## NiZnSn2 (P-3m1)
DFT (PBE) results
lattice constant a: 4.241 Å
c-axis lattice parameter: 5.073 Å
volumetric mass density: 7.597 g/cc
nearest-neighbor distance averaged over all atoms: 2.600 Å
minimum nearest-neighbour distance: 2.536 Å

## alpha-GeSe, freestanding sheet, 2-layer-thick film
HSE06@PBE results
EA: 3.33 eV
observed: GeSe (Pnma): electron affinity 4.27 eV (ionisation energy less the band gap)

## Pb₄Te₃S (Pm3̄m)
SevenNet-l3i5 (machine-learned potential) results
remark: doubtful: the cell and its end members may not have kept one structure
formation energy referenced to the Fm3̄m phases of PbTe and PbS: 55.69 meV per atom

## Si2GeSn (P3m1), (11-20) surface, 8.1 Å film, hydrogen-capped
DFT (PBE) results
EA: 3.32 eV

## TaNiSi2 (Pmn21), (100) surface, 8.2 Å film
DFT (PBE) results
density of states within about 0.2 eV of the Fermi energy: 0.435 states/eV per atom

## Si₃C₂Ge (C2)
SevenNet-0 (machine-learned potential) results
K0: 144 GPa

## GeSi3 (R-3), Sb substituting for Ge, 1 in 8
DFT (PBE) results
density of states within about 0.4 eV of the Fermi energy: 0.193 states/eV per atom

## epsilon-Au₃In, substitutional Ga on the In site (Ga_In), 25% Ga doping
WC results
remark: doubtful
density of states within about 0.4 eV of the Fermi energy: 0.323 states/eV per atom

## Cd₃ZnS₂Se₂ (P3m1), neutral Cd on the Se site (Cd_Se) (next to 1 Cd and 3 Zn), periodic cell with 32 atoms
DFT (PBE) results
mean outward relaxation of the nearest neighbours around the defect: 0.165 Å
maximum change in position of a host atom: 0.234 Å

## Ca2ZnGeSi2 (Pmm2)
DFT (PBE) results
lattice constant a: 4.242 Å
cell parameter along the b axis: 4.332 Å
c-axis lattice parameter: 7.052 Å

## Sr₂HfRuO₆ (I4/m), neutral vacancy on the Sr sublattice (V_Sr), periodic cell with 30 atoms
DFT (PBEsol) results
mean outward relaxation of the nearest neighbours around the defect: 0.041 Å
maximum change in position of a host atom: 0.326 Å

## CoAsS (P2₁3)
DFT (PBEsol) results
hole effective mass mh* harmonically averaged over directions: 0.472 m0

## AgGaTe₂ (I4̄2d), (110) surface plane, 4.5 Å thick
r2SCAN+D3(BJ) results
EA: 3.66 eV

## YCo₂B₂ (I4/mmm), substitutional Mn on the Co site (Mn_Co), 1/10 substitution
r2SCAN meta-GGA results
remark: doubtful: it includes the strain energy of another functional's geometry
substitutional energy: 0.79 eV

## InBP2 (P3m1)
r2SCAN+rVV10 results
density of states within about 0.4 eV of the Fermi energy: 0.083 states/eV per atom

## InGa₂N₂Sb (Cm), neutral vacancy on the Sb sublattice (V_Sb), 30-atom host supercell, chemical potentials taken from the elemental phases
PET-OMat-S (machine-learned potential) results
energy of formation: -0.37 eV

## Hf₃ZrO₈ (I4̄2m), neutral Zr on the Hf site (Zr_Hf) (site 2 of 2), periodic cell with 24 atoms
HSE06@PBE results
calculated largest spacing between adjacent energy levels near the Fermi level: 6.338 eV
calculated ε(lowest unoccupied) − ε(highest occupied): 6.338 eV

## MoVS₂Se₂ (P3m1), neutral vacancy on the Se sublattice (v_Se) (next to 3 V), periodic cell with 24 atoms
DFT-LDA results
density of states within about 0.4 eV of the Fermi energy: 0.275 states/eV per atom
total spin moment ms of the cell: 0.002 μ_B
maximum spin magnetic moment on a single atom: 0.002 μ_B

## HfZr₂TiN₂ (Amm2), (010) surface plane, 15.2 Å thick
DFT (PBEsol) results
nearest-neighbor distance averaged over all atoms: 2.158 Å
film thickness t from the outermost nuclear positions: 14.23 Å
minimum nearest-neighbour distance: 2.089 Å

## TiCd (P4/nmm), (100) surface plane, 7.2 Å thick
r2SCAN meta-GGA results
WF: 3.69 eV

## CdInAlO₄ (R3m)
SevenNet-l3i5 (machine-learned potential) results
elastic stiffness c44: 26.84 GPa
VRH Poisson's ratio: 0.380
longitudinal acoustic velocity (polycrystalline average): 5.853 km s⁻¹
transverse wave speed cT in a polycrystalline solid: 2.577 km s⁻¹
elastic-constant Debye temperature TD: 371.0 K

## c-BN, substitutional Al on the B site (Al_B), 1/27 substitution
DFT (PBE) results
substitutional energy: 2.53 eV

## rock-salt SnS (Fm-3m)
revPBE results
calculated energy gap: 0.00 eV
observed: SnS (α, herzenbergite): band gap 1.1 eV (bulk)

## ZnTe (F-43m)
SevenNet-0 (machine-learned potential) results
atomic volume: 29.6 Å³ per atom
observed: volume 28.22 Å³/atom (diffraction)

## ilmenite CdSnO₃ (R3̄), (112̄0) surface plane, 11.0 Å thick
r2SCAN meta-GGA results
nearest-neighbor distance averaged over all atoms: 2.065 Å
film thickness t from the outermost nuclear positions: 10.08 Å
minimum nearest-neighbour distance: 1.986 Å

## Cd₃Zn₂S₂Se₃ (Cm), (010) surface plane, 6.2 Å thick
DFT (PBE) results
VBM depth below vacuum: 5.77 eV

## beta-FeB, (010) surface plane, 8.8 Å thick
DFT (PBEsol) results
calculated energy gap: 0.00 eV
observed: bulk FeB (Pnma): band gap 0 eV (a metal, no gap)

## MgCd2Zn3O6 (R3)
HSE06 hybrid DFT results
remark: doubtful: it includes the strain energy of another functional's geometry
formation energy referenced to the P3m1 phases of MgZnO₂ and CdZnO₂: -5.489 meV per atom

## MnFe₃ (Cmmm)
DFT (PBEsol) results
K0: 235 GPa

## rock-salt ScN, (001) surface plane, 13.5 Å thick
DFT (PBE) results
WF: 3.23 eV

## CuAl₃ (P3̄m1)
DFT (PBEsol) results
lattice constant a: 2.796 Å
c-axis lattice parameter: 8.724 Å

## HfZrTiCN₂ (Amm2)
DFT (PBE) results
remark: doubtful: the k-mesh, or the interpolation on it, may be too coarse
density of states within about 0.4 eV of the Fermi energy: 0.301 states/eV per atom